Simulation summary

DFT (r2SCAN) gives Cu2ZnSnS4 (space group I-4) (+2.4% biaxial strain in the (001) plane) (remark: without LO-TO splitting) a highest zone-center phonon frequency of 333 cm⁻¹. In experiments on unstrained Cu2ZnSnS4 (I-4), the highest zone-centre phonon is 352 cm⁻¹ (single crystal, polarised Raman scattering).

PET-OMat-S (machine-learned potential) gives NbIrTiAl (space group F-43m) (on the lattice of NbIrCuAl) (remark: without LO-TO splitting) a highest zone-center phonon frequency of 334 cm⁻¹.

DFT (PBEsol) gives CsZnAs (space group P4/nmm) (remark: without LO-TO splitting) a highest zone-center phonon frequency of 201 cm⁻¹.

DFT (PBEsol) gives Sr2PtGe (space group Amm2) (remark: without LO-TO splitting) a highest zone-center phonon frequency of 219 cm⁻¹.

PET-MAD-S 1.6 (machine-learned potential) gives AlB4N5 (space group I-4m2) (remark: without LO-TO splitting) a highest zone-center phonon frequency of 1194 cm⁻¹.

r2SCAN+D3(BJ) predicts that Hf3S2Se3Te (space group P3m1) (-2.4% biaxial strain in the (0001) plane, other dimensions held) (remark: without LO-TO splitting) has a highest zone-center phonon frequency of 320 cm⁻¹.

hybrid DFT (HSE06) gives Hf3Cu2 (space group I4/mmm) (at 4 GPa) (remark: without LO-TO splitting) a highest zone-center phonon frequency of 188 cm⁻¹.

SevenNet-0+D3(BJ) (machine-learned potential) gives alpha-selenium(IV) oxide (+2.25% shear strain between [110] and [001]) (remark: without LO-TO splitting) a highest zone-center phonon frequency of 858 cm⁻¹.

PET-OMAD-S (machine-learned potential) predicts that CsBiTe2 (space group R-3m) (remark: without LO-TO splitting) has a highest zone-center phonon frequency of 122 cm⁻¹.

SOGGA11 predicts that HfTe (space group I41md) (remark: without LO-TO splitting) has a highest zone-center phonon frequency of 174 cm⁻¹.

DFT (PBEsol) predicts that GaN (gallium(III) nitride) (space group R3m) (-0.8% biaxial strain in the (0001) plane) (remark: without LO-TO splitting) has a highest zone-center phonon frequency of 710 cm⁻¹. When unstrained GaN (F-43m) is measured, the highest zone-centre phonon is 552 cm⁻¹.

rVV10 gives PtClBr3 (space group Cc) (remark: without LO-TO splitting) a highest zone-center phonon frequency of 310 cm⁻¹.

DFT (PBEsol) gives CsKNa2Te2 (space group P4mm) (remark: without LO-TO splitting) a highest zone-center phonon frequency of 178 cm⁻¹.

hybrid DFT (HSE06) predicts that L12 TiIr3 (space group Pm-3m) (+2% biaxial strain in the (111) plane) (remark: without LO-TO splitting) has a highest zone-center phonon frequency of 204 cm⁻¹.

hybrid DFT (HSE06) gives Be2SSe (space group P-4m2) (at 4.5 GPa) (remark: without LO-TO splitting) a highest zone-center phonon frequency of 672 cm⁻¹.

hybrid DFT (HSE06) predicts that CaYIr4 (space group F-43m) (+1% biaxial strain in the (001) plane) (remark: without LO-TO splitting) has a highest zone-center phonon frequency of 232 cm⁻¹.

rVV10 predicts that VWSe2Te2 (space group P3m1) (on the lattice of TaWSe2Te2) (remark: without LO-TO splitting) has a highest zone-center phonon frequency of 300 cm⁻¹.

rev-vdW-DF2 gives ScPtPdIn (space group F-43m) (-3.6% biaxial strain in the (111) plane) (remark: without LO-TO splitting) a highest zone-center phonon frequency of 241 cm⁻¹.

DFT (r2SCAN) gives Ti2CdN (space group Cmcm) (remark: without LO-TO splitting) a highest zone-center phonon frequency of 607 cm⁻¹.

PET-MAD-S 1.6 (machine-learned potential) gives MgHg3Te4 (space group P-4m2) (remark: without LO-TO splitting) a highest zone-center phonon frequency of 258 cm⁻¹.

DFT (r2SCAN) gives tetragonal copper cadmium germanium selenide (remark: without LO-TO splitting) a highest zone-center phonon frequency of 264 cm⁻¹. As measured, Cu2CdGeSe4 (Pmn21) has a highest zone-centre phonon of 277 cm⁻¹ (powder, 295 K, micro-Raman).

DFT (PBEsol) gives RaMgAsH (space group P3m1) (remark: without LO-TO splitting) a highest zone-center phonon frequency of 946 cm⁻¹.

DFT (r2SCAN) predicts that Sc2HfAu (space group P4/mmm) (remark: without LO-TO splitting) has a highest zone-center phonon frequency of 212 cm⁻¹.

DFT (PBEsol) gives TaGe2 (space group P6222) (+2.25% shear strain between [0001] and [1-100]) (remark: without LO-TO splitting) a highest zone-center phonon frequency of 251 cm⁻¹.

DFT (PBEsol) gives Mg2Cd3S5 (space group R3m) (at 2 GPa) (remark: without LO-TO splitting) a highest zone-center phonon frequency of 398 cm⁻¹.

DFT (r2SCAN) gives Ir2SnPb3 (space group Pn-3m) (remark: doubtful: the k-mesh, or the interpolation on it, may be too coarse; without LO-TO splitting) a highest zone-center phonon frequency of 139 cm⁻¹.

SevenNet-l3i5 (machine-learned potential) gives Pb2CuO2F2 (space group I4/mmm) (on the lattice of Ba2CuO2F2) (remark: without LO-TO splitting) a highest zone-center phonon frequency of 496 cm⁻¹.

MACE-MPA-0 (machine-learned potential) predicts that InGa3Sb3As (space group Pmm2) (+1.5% uniaxial strain along [100]) (remark: without LO-TO splitting) has a highest zone-center phonon frequency of 216 cm⁻¹.

hybrid DFT (HSE06) predicts that MnNiP4 (space group P2/m) (remark: without LO-TO splitting) has a highest zone-center phonon frequency of 511 cm⁻¹.

DFT (r2SCAN) predicts that Sc4Al3N7 (space group R-3m) (remark: without LO-TO splitting) has a highest zone-center phonon frequency of 761 cm⁻¹.

PET-MAD-S 1.6 (machine-learned potential) predicts that Cd2Be3S3Se2 (space group R3m) (remark: without LO-TO splitting) has a highest zone-center phonon frequency of 622 cm⁻¹.

MACE-MPA-0 (machine-learned potential) predicts that Ga5P4Sb (space group Cm) (on the lattice of Ga5As4Sb) (remark: without LO-TO splitting) has a highest zone-center phonon frequency of 314 cm⁻¹.